DFT results

| crystal | symmetry | case | functional | remark | result | experiment |
|---|---|---|---|---|---|---|
| PbSnSSe | R3m | - | PET-OMAD-S (machine-learned potential) | - | shear modulus (Hill average) 24.60 GPa; Young's modulus (Hill average) 63.84 GPa; elastic constant C11 85.32 GPa; elastic constant C12 29.90 GPa; elastic constant C13 44.01 GPa; elastic constant C33 67.31 GPa | - |
| calcium magnesium nitride (CaMg$_{2}$N$_{2}$) | P$\bar{3}$m1 | (0001) in-plane biaxial strain of -2.4% | GGA-PBEsol | - | strain normal to the (0001) plane 1.663 % | - |
| cubic ZrC | - | (001) in-plane biaxial strain of +3% | GGA-PBEsol | - | lowest optical phonon at the zone centre (negative if imaginary) 351.7 cm⁻¹; resistivity from phonons at 300 K (in the basal plane) 21.77 μΩ cm; resistivity from phonons at 300 K (along c) 18.40 μΩ cm; electron-phonon coupling constant λ 0.214; electrons' mean free path at 300 K 17.27 nm | unstrained ZrC (NaCl type (B1), Fm-3m): resistivity 64 μΩ cm (298 K); unstrained ZrC (cubic (A1), Fm-3m): resistivity 42 μΩ cm |
| HfWTiC | P-6m2 | - | GGA-PBE | - | density of states within about 0.2 eV of the Fermi level 0.948 states/eV per atom | - |
| zinc-blende CdTe | F-43m | - | GW (G0W0@PBEsol) | - | calculated smallest direct gap 1.371 eV | band gap 1.5 eV (zinc blende) |
| HfBe intermetallic | Cmmm | - | GGA-PBEsol | - | transverse speed of sound in a polycrystal 2.638 km/s; elastic Debye temperature 355.9 K | - |
| Mo$_{3}$Ti intermetallic | Pm$\bar{3}$n | - | GGA-PBEsol | without LO-TO splitting | top optical phonon 288 cm⁻¹ | - |
| Ti2MoCN2 | I4mm, No. 107 | - | GGA-PBEsol | - | bulk modulus 304 GPa | - |
| GaScIn2N4 | I-4m2 | - | r²SCAN | - | volume 11.7 Å³ per atom | - |
| NbC | Fm-3m | on the lattice of VC | DFT-LDA | without LO-TO splitting | top optical phonon 808 cm⁻¹ | - |
| 2H-SnS$_{2}$ | - | - | r2SCAN+D3(BJ) | - | hole mass (harmonic mean over directions) 0.877 m_e | - |
| SrCd | Pm-3m | +2.25% shear strain between [001] and [110] | DFT-LDA | - | density of states within about 0.2 eV of the Fermi level 0.640 states/eV per atom; mean Fermi velocity 5.908 10⁵ m/s; energy relative to the unstrained cell 1.189 meV/atom; shear stress 0.578 GPa | - |
| MgGeO3 | R-3c | - | PET-MAD-S 1.6 (machine-learned potential) | without LO-TO splitting | top optical phonon 807 cm⁻¹ | MgGeO3 (R-3): highest zone-centre phonon 722 cm⁻¹ (powder, Raman and infrared spectroscopy) |
| wurtzite AlN | - | (0001) in-plane biaxial strain of +1% | GGA-PBE | - | calculated band gap 3.85 eV | unstrained AlN (wurtzite, P63mc): band gap 6.2 eV (300 K, direct) |
| hafnium tungsten niobium carbide (HfWNbC$_{3}$) | P3m1 | - | PET-OMAD-S (machine-learned potential) | - | shear modulus (Hill average) 159.6 GPa; Young's modulus (Hill average) 403.8 GPa; elastic constant C11 485.9 GPa; elastic constant C12 168.1 GPa; elastic constant C13 205.7 GPa; elastic constant C33 447.9 GPa | - |
| half-Heusler HfPtGe | F$\bar{4}$3m | - | GGA-PBEsol | doubtful | mean electronic relative permittivity 16.98; long-wavelength refractive index (mean over directions) 4.121 | - |
| CsCl-type CoAl | - | at 10 gigapascals | r²SCAN | - | resistivity at 300 K 3.0 μΩ cm | CoAl (Pm-3m) at ambient pressure: resistivity 14 μΩ cm (295 K) |
| Sr2ZnAs2 | I4/mmm | - | r²SCAN | - | volume 32.0 Å³ per atom | - |
| B1 ScN | - | - | WC | - | density of states within about 0.2 eV of the Fermi level 0.028 states/eV per atom | - |
| rock-salt HfN | Fm-3m | - | GGA-PBEsol | - | density of states within about 0.2 eV of the Fermi level 0.301 states/eV per atom; mean Fermi velocity 11.02 10⁵ m/s; Drude plasma energy (mean over directions) 9.339 eV; resistivity times mean free path, ρλ (mean over directions) 6.446 10⁻¹⁶ Ω m² | HfN (Fm-3m): plasma energy 8.01 eV (film, 295 K, Drude-Lorentz fit to published optical spectra) |
| wurtzite InN | P6$_{3}$mc | (0001) in-plane biaxial strain of +3% | PBE+D4 | - | volume 16.5 Å³ per atom | unstrained InN (P63mc): volume 15.39 Å³/atom (diffraction) |
| rock salt MgSe | - | - | PBE+SOC | - | calculated band gap 1.67 eV | MgSe (zinc blende, F-43m): band gap 4.05 eV (300 K) |
| B32 LiZn | - | - | GGA-PBEsol | - | volume 13.9 Å³ per atom | volume 15.14 Å³/atom (diffraction) |
| tin silicide (Sn$_{5}$Si$_{3}$) | P$\bar{4}$3m | - | GGA-PBEsol | - | bulk modulus 55 GPa | - |
| bcc Ta | - | (001) in-plane biaxial strain of +0.75% | r²SCAN | - | volume 18.1 Å³ per atom | unstrained Ta (Im-3m): volume 18.06 Å³/atom (diffraction) |
| TaCo$_{2}$Al intermetallic | P4/mmm | - | MACE-MPA-0 (machine-learned potential) | doubtful: it relaxed to a cell whose proportions differ from the given one's by over 8% | shear modulus (Hill average) 68.87 GPa; Young's modulus (Hill average) 186.0 GPa; elastic constant C11 293.5 GPa; elastic constant C12 140.5 GPa; elastic constant C13 183.7 GPa; elastic constant C33 258.6 GPa | - |
| vacancy-ordered double perovskite Cs$_{2}$WCl$_{6}$ | - | - | WC | doubtful: it includes the strain energy of another functional's geometry | energy of formation -1.44 eV per atom | formation enthalpy -1446 kJ/mol, or -1.665 eV/atom (298 K, combustion calorimetry) |
| cuprite Cu$_{2}$O | - | (001) in-plane biaxial strain of -1% | GGA-PBEsol | - | lowest optical phonon at the zone centre (negative if imaginary) 64.58 cm⁻¹ | - |
| WC-type NbN | P-6m2 | +2% biaxial strain in the (11-20) plane | GGA-PBE | - | volume 11.4 Å³ per atom | unstrained NbN (P-6m2): volume 10.44 Å³/atom (diffraction) |
| PdNiSi4 | P4/mmm | - | GGA-PBEsol | - | density of states within about 0.2 eV of the Fermi level 0.326 states/eV per atom; Drude plasma energy (mean over directions) 5.511 eV; Drude plasma energy (in the basal plane) 5.341 eV; Drude plasma energy (along c) 5.835 eV; resistivity times mean free path, ρλ (mean over directions) 12.64 10⁻¹⁶ Ω m²; resistivity times mean free path, ρλ (in the basal plane) 13.78 10⁻¹⁶ Ω m² | - |
| indium gallium nitride (InGaN$_{2}$) | P$\bar{4}$m2 | (110) in-plane biaxial strain of -1% | GGA-PBEsol | - | longitudinal speed of sound in a polycrystal 6.252 km/s; transverse speed of sound in a polycrystal 3.300 km/s; elastic Debye temperature 464.4 K | - |
| Ag$_{3}$Rh intermetallic | Pm$\bar{3}$m | - | GGA-PBE | - | volume 16.9 Å³ per atom | - |